Calculations on Zn3MoN4 (space group Pmn21) with GGA-PBEsol yield an enthalpy of formation of -0.27 eV/atom. With r²SCAN, we obtain for Ga2SbB2P5 (space group Cm, #8) (on the lattice of Ga2AlB2P5) a frequency of the lowest Γ-point optical mode (negative values denote imaginary frequencies) of 50.67 cm^-1. Calculations on Ca2Ga3 (space group Immm, #71) with HSE (remark: without LO-TO splitting) yield an ω_max(Γ) of 207 cm^-1. Calculations on Mn2Ge (space group P63/mmc, #194) (+1% biaxial strain in the (0001) plane) with OFR2 yield a calculated electronic band gap of 0.00 eV. Calculations on Ti2Nb2VN5 (space group P3m1, #156) with PET-OMAD-S (machine-learned potential) yield a Hill shear modulus of 191.9 GPa, a Young's modulus E in the Hill approximation of 469.3 GPa, an elastic stiffness coefficient c11 of 525.3 GPa, an elastic stiffness coefficient c12 of 133.9 GPa, an elastic stiffness coefficient c13 of 138.1 GPa and an elastic stiffness coefficient c33 of 687.7 GPa. With MS-PBEl, we obtain for PbSi3 (space group P-4m2, #115) a density of electronic states g(E) within roughly 0.2 eV on either side of the Fermi level of 0.037 states/eV per atom. Calculations on IrCo2Al3 (space group Cmmm) with r²SCAN yield an enthalpy of formation of -0.70 eV/atom. With GGA-PBEsol, we obtain for ordered CuIn0.5Ga0.5Se2 (space group I-4, #82) (-1% uniaxial strain along [110]) a strain energy of 0.503 meV/atom and an axial stress under uniaxial loading (tensile positive) of -0.718 GPa. With r²SCAN, we obtain for La2Sr2S3OCl2 (space group Pm, #6) a frequency of the lowest Γ-point optical mode (negative values denote imaginary frequencies) of 42.53 cm^-1, a mean electronic dielectric constant ε_∞ of 3.016 and a zero-frequency electronic refractive index (directional average) of 1.737. With LDA, we obtain for Ba2SrGa2 (space group P-3m1, #164) an enthalpy of formation of -0.30 eV/atom. Calculations on Cd3ZnSeTe3 (space group Pmm2) with Stillinger-Weber (force field) yield a cell volume per atom of 30.9 Å3/atom. With GGA-PBEsol, we obtain for Cd6S4SeTe (space group P3m1) a cell volume per atom of 26.7 Å3/atom. Calculations on BaCaCdAg (space group Amm2, #38) with GGA-PBEsol yield a cell volume per atom of 32.1 Å3/atom. Calculations on RbK3AuICl2 (space group Pm, #6) with SOGGA yield a harmonic mean of the directional hole effective masses of 1.583 m₀. With r²SCAN+SOC, we obtain for Ti2RhCuAl2 (space group P-6m2, #187) a calculated electronic band gap of 0.00 eV. Calculations on MgNbVO2F8 (space group Cm, #8) with LDA yield an enthalpy of formation of -3.14 eV/atom. Calculations on BaAg2ZnSn (space group Imm2) with LDA yield a density of electronic states g(E) within roughly 0.2 eV on either side of the Fermi level of 0.369 states/eV per atom. With HSE, we obtain for Al5BiAs2Se3 (space group Pmm2, #25) an enthalpy of formation of -0.64 eV/atom. Calculations on K4Pb2Bi3Sb (space group Cm, #8) with PET-MAD-S 1.6 (machine-learned potential) yield a cell volume per atom of 44.3 Å3/atom. Calculations on Al6PAs3Sb2 (space group P-4m2, #115) with GGA-PBEsol yield a bulk modulus K of 67 GPa. Calculations on NaAlS2 (space group I-42d, #122) with LDA yield an average electron effective mass of 0.28 m₀. Calculations on ordered Hf0.6Ti0.4S0.2Se1.8 (space group P3m1, #156) with r²SCAN+rVV10+SOC yield a density of electronic states g(E) within roughly 0.4 eV on either side of the Fermi level of 0.183 states/eV per atom. With HSE, we obtain for Zr3Pt (space group Pm-3n, #223) (remark: doubtful: the average over energy may be far from the value at the Fermi level itself, and can even change the other way) a density of electronic states g(E) within roughly 0.2 eV on either side of the Fermi level of 0.855 states/eV per atom. With r²SCAN, we obtain for Ba2ScAsO6 (space group Fm-3m, #225) an average electron effective mass of 0.56 m₀. With LDA, we obtain for SnPbGe3Si3 (space group Pm) (+1.6% biaxial strain in the (001) plane) a strain energy of 5.834 meV/atom and a half-trace of the in-plane stress tensor (compression negative) of 2.383 GPa. Calculations on ordered Hg0.2Zn0.8S0.2Se0.8 (space group R3m, #160) (+0.5% biaxial strain in the (10-10) plane) with Stillinger-Weber (force field) yield a frequency of the lowest Γ-point optical mode (negative values denote imaginary frequencies) of 36.76 cm^-1. With r²SCAN, we obtain for ordered MgS0.4Se0.2Te0.4 (space group R3m, #160) a density of 3.134 g/cm3, a ⟨d_NN⟩ of 2.564 angstrom, a lattice parameter a of 4.272 angstrom, a lattice parameter c of 52.28 angstrom and an average Mg-site bond length (4 nearest neighbors) of 2.622 angstrom. With GGA-PBEsol, we obtain for BaIn2PbO6 (space group R-3) a cell volume per atom of 17.4 Å3/atom. With rVV10, we obtain for SiP (space group Cm, #8) a cell volume per atom of 21.0 Å3/atom. As measured, SiP (Cmc21) has a volume of 20.64 Å³/atom (293 K, diffraction). Calculations on TaC (space group P-62m, #189) with r²SCAN yield a density of electronic states g(E) within roughly 0.2 eV on either side of the Fermi level of 0.553 states/eV per atom. Calculations on ordered Mg0.5Zn0.5SiP2 (space group I-4, #82) with WC yield an enthalpy of formation of -0.36 eV/atom. Calculations on NiAl (space group Pmmn, #59) with PBEsol+DMFT yield a calculated electronic band gap of 0.00 eV. Measurements on NiAl (CsCl structure, Pm-3m) find a band gap of 0 eV (metallic, no gap).